First-principles data

* AuScF4 [Imma, no. 74]: DFT (r2SCAN) magnetic moment per atom 0.00 Bohr magnetons per atom
* LiTcO4 [Cmcm, no. 63]: DFT (r2SCAN) density 3.58 g/cc, energy above the convex hull of competing phases 6 meV per atom, atomization energy per atom 4.99 eV per atom
* NaNpO4 [C2/m, no. 12]: DFT (r2SCAN) formation energy -2.54 eV per atom
* K2BeSiS4 [C2, no. 5]: hybrid DFT (HSE06) theoretical Eg^dir 4.61 eV
* GdBi3O6 [P2/c, no. 13]: r2SCAN+rVV10 theoretical Eg^dir 1.53 eV
* zinc-blende ScP: r2SCANh V/N 26.0 Å3/atom [experiment: ScP (Fm-3m): volume = 18.74 Å³/atom (diffraction)]
* RbBaTaO4 [P2_1/m, no. 11]: hybrid DFT (HSE06) formation energy -2.72 eV per atom
* CsNbMoTcS3 [P2_1/m, no. 11]: r2SCAN+rVV10 formation energy -1.05 eV per atom
* NiScTe [Pnma, no. 62]: DFT (r2SCAN) formation energy -0.70 eV per atom
* monoclinic HfO2 [P21/c]: DFT-PBEsol density 10.20 g/cc [experiment: density = 10.108 g/cm³ (monoclinic, baddeleyite type, 298 K, X-ray density)]
* KPbI3F2 [I4mm, no. 107]: DFT (r2SCAN) V/N 32.9 Å3/atom
* Mn2GeRuO6 [R3, no. 146], transition: Curie: PBE+U linear response, Monte Carlo TC (linear response) 258 K